First-principles data

| crystal | space group | system | method | remark | result | expt. |
|---|---|---|---|---|---|---|
| ordered Sn0.5Si2Ge1.5C | Cm, no. 8 | - | DFT (PBEsol) | - | lattice constant a 12.20 Å; lattice constant b 3.643 Å; lattice constant c 8.987 Å; density 4.516 g/cm³; mean distance to the nearest neighbour 2.079 Å; β of the conventional cell 119.5 ° | - |
| ordered In0.5Ga0.25Al0.25P | P3m1, no. 156 | - | DFT (PBEsol) | - | lattice constant a 3.994 Å; lattice constant c 13.17 Å | - |
| YZnSiN3 | Cc, no. 9 | - | DFT (r2SCAN) | - | lattice constant a 10.10 Å; lattice constant b 5.771 Å; lattice constant c 5.086 Å; density 5.026 g/cm³; mean distance to the nearest neighbour 1.861 Å; β of the conventional cell 90.63 ° | - |
| GeHf2O6 | C222, no. 21 | N replacing O (N_{O}) (next to 2 Hf), doped with 4.17% nitrogen | DFT (PBE) | - | lattice constant a 6.045 Å; lattice constant b 10.11 Å; lattice constant c 6.573 Å; mean distance from the doped site to its 2 nearest neighbours 2.033 Å; change in volume per atom 0.631 % | - |
| LaTeCl | P4/nmm, no. 129 | Ba replacing La (Ba_{La}), doped with 12.5% barium | DFT (r2SCAN) | - | lattice constant a 4.585 Å; lattice constant c 8.363 Å; mean distance from the doped site to its 9 nearest neighbours 3.337 Å; change in volume per atom 1.805 % | - |
| GeSi2 | Imm2 | - | DFT (PBE) | - | lattice constant a 3.937 Å; lattice constant b 11.80 Å; lattice constant c 5.562 Å; density 3.310 g/cm³; mean distance to the nearest neighbour 2.389 Å; shortest distance between two atoms other than H 2.369 Å | - |
| ordered Zr0.5Hf0.5O2 | I-4m2, no. 119 | - | DFT (PBEsol) | - | lattice constant a 3.985 Å; lattice constant c 10.57 Å | - |
| Hf2TiCN2 | Imm2, no. 44 | - | DFT (PBE) | - | lattice constant a 3.174 Å; lattice constant b 4.507 Å; lattice constant c 9.509 Å | - |
| ordered W0.5Mo0.5S2 | - | sheet | DFT (PBEsol) | - | lattice constant a 3.144 Å; lattice constant b 5.445 Å; height between the outermost atoms 3.127 Å | - |
| LiNbF6 | R-3, no. 148 | - | DFT (PBEsol) | doubtful | lattice constant a 5.503 Å | a = 5.318, c = 13.586 Å (299 K, synchrotron powder XRD) |
| GaTe | P-3m1, no. 164 | - | DFT (PBE) | - | lattice constant a 4.096 Å; lattice constant c 7.194 Å | - |
| O3-NaCoO2 | R-3m | Cl substituting for O, 25% Cl | DFT (PBE) | doubtful: the run may have ended in a false, metastable or unconverged electronic or spin state | lattice constant a 3.164 Å; lattice constant c 17.24 Å; mean distance from the doped site to its 3 nearest neighbours 2.572 Å; change in volume per atom 28.33 % | - |